DFT results

When monoclinic TiHf2N2 (001) in C2/m (22.5 Å thin film) is calculated with HSE06, the work function φ is 3.08 eV.
When Bi substituting for Mn in L12 MnPt3 in Pm-3m (1 in 8) is calculated with LDA (remark: doubtful: it includes the strain energy of another functional's geometry), the substitution energy is 1.21 eV.
We ran HSE06 on tetragonal PtIrGe4 (110) in I41/amd (8.4 Å thin film) (remark: doubtful: it includes the strain energy of another functional's geometry) and found that its surface formation energy is 1.12 J m⁻².
We ran BEEF-vdW on a (100) surface slab of CuRh2W (thickness ≈ 8 Å, indexed as {110} in the underlying tetragonal cell) and found that its average DOS within approximately ±0.2 eV of the Fermi level is 1.045 states/eV per atom.
When tetragonal SnAgBaNaSe4 (100) in I-4 (11.1 Å thin film) is calculated with PBEsol+D3(BJ)+SOC, the valence band maximum below the vacuum level is 5.42 eV.
When substitutional Hf on the Ti site (HfTi) in L21 AlPd2Ti (substituted fraction x = 1/8) is calculated with HSE06, the substitution energy is -0.28 eV.
We ran HSE06 on tetragonal CoRuY2Si2 in P-4m2 and found that its average DOS within approximately ±0.4 eV of the Fermi level is 0.375 states/eV per atom.
In experiments on Rb2NaMnF6 (I4/mmm), the volume is 15.15 Å³/atom (diffraction). We ran PET-OMat-S (machine-learned potential) on Rb2NaMnF6 in I4/mmm and found that its mean atomic volume is 16.0 Å3/atom.
We ran PBEsol on Cs2MoOCl5 in I4mm and found that its highest spin magnetic moment among all atomic sites is 0.443 μB.
When the neutral Cr vacancy (VCr) in tetragonal CrZrB in P4/nmm (vs. pure elements, 24 atoms/cell) is calculated with OFR2, the defect formation enthalpy ΔH_f is 2.85 eV.
We ran PBEsol on Si substituting for Sn in In7Sn2 in P-31m (1 in 6) (remark: doubtful) and found that its substitution energy is 0.98 eV.
When the (001) surface of HfTiN in C2/m (9.7 Å film) is calculated with r2SCAN, the theoretical band gap is 0.00 eV.
We ran TASK on monoclinic Rb2TeBr2Cl2I2 in C2/m (remark: doubtful) and found that its electron effective mass m* is 0.78 m_e.
We ran HSE06 on hexagonal Au2ScMg (11-20) in P63/mmc (11.3 Å thin film) (remark: doubtful: it includes the strain energy of another functional's geometry) and found that its surface formation energy is 1.22 J m⁻².
When tetragonal In3Hf5 (110) in P4/mmm (6.5 Å thin film) is calculated with BLYP, the average DOS within approximately ±0.2 eV of the Fermi level is 1.257 states/eV per atom.
We ran r2SCAN+rVV10 on substitutional S on the Se site (SSe) in trigonal BeSe in P-3m1 (substituted fraction x = 1/18) (remark: doubtful: it includes the strain energy of another functional's geometry) and found that its substitution energy is -0.58 eV.
When a (100) surface slab of LiKS (thickness ≈ 13 Å, Cs substituted for the outermost K) is calculated with HISS+SOC, the electron affinity (EA) is 0.83 eV.
When tetragonal AgTi3 in P4/nmm is calculated with HSE06, the average DOS within approximately ±0.4 eV of the Fermi level is 0.780 states/eV per atom.
When Cu substituting for Co (site 2 of 2) in Fe3Co4 in R-3m (1 in 16) is calculated with r2SCAN, the a-axis lattice constant is 4.006 Å, the length of lattice vector c is 17.17 Å, the doped-site bond distance d_avg, averaged over the 14 nearest neighbours is 2.620 Å and the ΔV_atom/V_atom is 0.307 %.
When tetragonal Ni2Nd2Mg (100) in P4/mbm (3.7 Å thin film) is calculated with PBEsol+SOC, the magnetization M is 1.43 μB/atom.
We ran HSEsol on orthorhombic Nb5Ti (100) in Cmmm (4.6 Å thin film) (remark: doubtful: it includes the strain energy of another functional's geometry) and found that its surface formation energy is 2.35 J m⁻².
We ran optB88-vdW on γ-Ti3O5 in C2/c (remark: doubtful: the average over energy may be far from the value at the Fermi level itself, and can even change the other way) and found that its average DOS within approximately ±0.4 eV of the Fermi level is 0.715 states/eV per atom.
We ran PBEsol on the (11-20) surface of Al5P3AsSb in R3m (4.0 Å film) and found that its surface formation energy is 0.65 J m⁻².
When substitutional As on the Te site (AsTe) (site 1 of 2) in trigonal Zr3SSe3Te2 in P3m1 (substituted fraction x = 1/8) is calculated with r2SCAN+D3(BJ), the substitution energy is 1.12 eV.